Task: estimate the r²SCAN result for Nb3Co5Ga (P63/mcm).
Answer: maximum local magnetic moment 1.89 μ_B, J$_s$ 0.84 T, magnitude of the spin polarization at the Fermi level 27 % and ferromagnetic stabilization energy relative to the lowest competing magnetic order -6 meV per magnetic atom

Task: estimate the r2SCAN+U result for KFe2OF5 (P4/mmm).
Answer: maximum local magnetic moment 3.84 μ_B, J$_s$ 0.00 T and ferromagnetic stabilization energy relative to the lowest competing magnetic order -232.2 meV per magnetic atom

Task: estimate the r2SCAN+U result for La$_2$CoIrO$_6$ (P2$_1$/c).
Answer: maximum local magnetic moment 2.60 μ_B, J$_s$ 0.37 T and ferromagnetic stabilization energy relative to the lowest competing magnetic order 4 meV per magnetic atom

Q: What does r2SCAN+U+rVV10 give for AgMnCl$_3$ (Pm$\bar{3}$m)?
A: The maximum local magnetic moment is 4.36 μ_B, the J$_s$ is 0.00 T and the ferromagnetic stabilization energy relative to the lowest competing magnetic order is -68 meV per magnetic atom.

Task: estimate the PBE result for Li$_2$La$_2$Co$_{15}$ (R$\bar{3}$m).
Answer: maximum local magnetic moment 1.65 μ_B, J$_s$ 0.99 T, magnitude of the spin polarization at the Fermi level 77 % and ferromagnetic stabilization energy relative to the lowest competing magnetic order 184 meV per magnetic atom

Q: What does r2SCAN+U give for Al$_2$CrO$_4$ (I4$_1$/amd)?
A: The maximum local magnetic moment is 3.05 μ_B, the J$_s$ is 0.00 T and the ferromagnetic stabilization energy relative to the lowest competing magnetic order is -33 meV per magnetic atom.

Q: What does r2SCAN+U give for Fe$_9$V$_3$O$_{16}$ (P2/m)?
A: The maximum local magnetic moment is 3.95 μ_B, the J$_s$ is 0.12 T and the ferromagnetic stabilization energy relative to the lowest competing magnetic order is -146 meV per magnetic atom.

Task: estimate the r²SCAN result for lithium ytterbium oxide (I4$_1$/amd) (remark: the magnetic order is undecided).
Answer: maximum local magnetic moment 0.94 μ_B, J$_s$ 0.24 T and ferromagnetic stabilization energy relative to the lowest competing magnetic order 1 meV per magnetic atom
In experiments on it, the ordered moment is 1.26 μB (tetragonal, stretched diamond Yb lattice, for Yb, 0.27 K, neutron powder diffraction).

Task: estimate the r2SCAN+rVV10 result for CsNiO$_2$ (Cmcm) (remark: the magnetic order is undecided).
Answer: maximum local magnetic moment 0.63 μ_B and J$_s$ 0.00 T

Task: estimate the PBE result for CrPdAs (P4/nmm).
Answer: maximum local magnetic moment 2.88 μ_B, J$_s$ 0.75 T, magnitude of the spin polarization at the Fermi level 47 % and ferromagnetic stabilization energy relative to the lowest competing magnetic order 88 meV per magnetic atom

Q: What does r²SCAN give for LiMn$_2$AgAs$_2$ (P4$_2$22)?
A: The maximum local magnetic moment is 4.15 μ_B, the J$_s$ is 0.00 T and the ferromagnetic stabilization energy relative to the lowest competing magnetic order is -307 meV per magnetic atom.

Q: What does r2SCAN+U give for Sr2CrRuO6 (P4/mcc)?
A: The maximum local magnetic moment is 2.25 μ_B, the J$_s$ is 0.00 T and the ferromagnetic stabilization energy relative to the lowest competing magnetic order is -213 meV per magnetic atom.

Task: estimate the r2SCAN+U+rVV10 result for CoTcCl$_6$ (R3).
Answer: maximum local magnetic moment 2.64 μ_B, J$_s$ 0.00 T and ferromagnetic stabilization energy relative to the lowest competing magnetic order -18 meV per magnetic atom

Q: What does r²SCAN give for K$_8$Pb (I4/mmm)?
A: The maximum local magnetic moment is 0.52 μ_B, the J$_s$ is 0.04 T, the magnitude of the spin polarization at the Fermi level is 40 % and the ferromagnetic stabilization energy relative to the lowest competing magnetic order is 84 meV per magnetic atom.

Q: What does r2SCAN+U give for CsFeF$_6$ (R$\bar{3}$) (remark: the magnetic order is undecided)?
A: The maximum local magnetic moment is 2.51 μ_B, the J$_s$ is 0.00 T and the ferromagnetic stabilization energy relative to the lowest competing magnetic order is 0.0 meV per magnetic atom.

Q: What does r²SCAN give for Mn4N3 (Pm-3m)?
A: The maximum local magnetic moment is 3.33 μ_B, the J$_s$ is 0.02 T, the magnitude of the spin polarization at the Fermi level is 17 % and the ferromagnetic stabilization energy relative to the lowest competing magnetic order is -124 meV per magnetic atom.

Q: What does r2SCAN+U give for Zn$_2$VO(PO$_4$)$_2$ (I4cm)?
A: The maximum local magnetic moment is 0.72 μ_B, the J$_s$ is 0.00 T and the ferromagnetic stabilization energy relative to the lowest competing magnetic order is -1 meV per magnetic atom.
When it is measured, the ordered moment is 0.66 μB (for V, 1.5 K, neutron powder diffraction).

Q: What does r²SCAN give for Ce10Co2Si5 (I422)?
A: The maximum local magnetic moment is 0.95 μ_B, the J$_s$ is 0.00 T, the magnitude of the spin polarization at the Fermi level is 0.0 % and the ferromagnetic stabilization energy relative to the lowest competing magnetic order is -4 meV per magnetic atom.

Task: estimate the r²SCAN result for PbCuNiF$_6$ (P2$_1$).
Answer: maximum local magnetic moment 1.67 μ_B, J$_s$ 0.00 T and ferromagnetic stabilization energy relative to the lowest competing magnetic order -53 meV per magnetic atom

Task: estimate the r2SCAN+U result for Rb$_2$KCrO$_4$ (C2/m) (remark: the magnetic order is undecided).
Answer: maximum local magnetic moment 0.76 μ_B, J$_s$ 0.08 T and ferromagnetic stabilization energy relative to the lowest competing magnetic order 0.0 meV per magnetic atom

Q: What does r²SCAN give for La$_2$YCu$_3$O$_8$ (P4/mmm)?
A: The maximum local magnetic moment is 0.70 μ_B, the J$_s$ is 0.00 T and the ferromagnetic stabilization energy relative to the lowest competing magnetic order is -52 meV per magnetic atom.

Q: What does r2SCAN+rVV10 give for K2AgCoBr6 (P21/c)?
A: The maximum local magnetic moment is 2.26 μ_B, the J$_s$ is 0.08 T, the magnitude of the spin polarization at the Fermi level is 99 % and the ferromagnetic stabilization energy relative to the lowest competing magnetic order is 26 meV per magnetic atom.

Task: estimate the r²SCAN result for ZrWCo$_4$Ga$_2$ (P4/mmm).
Answer: maximum local magnetic moment 1.17 μ_B, J$_s$ 0.44 T, magnitude of the spin polarization at the Fermi level 100 % and ferromagnetic stabilization energy relative to the lowest competing magnetic order 111 meV per magnetic atom

Q: What does r2SCAN+rVV10 give for Zr$_2$FeP$_2$ (P2$_1$/m)?
A: The maximum local magnetic moment is 1.86 μ_B, the J$_s$ is 0.25 T, the magnitude of the spin polarization at the Fermi level is 32 % and the ferromagnetic stabilization energy relative to the lowest competing magnetic order is 5.4 meV per magnetic atom.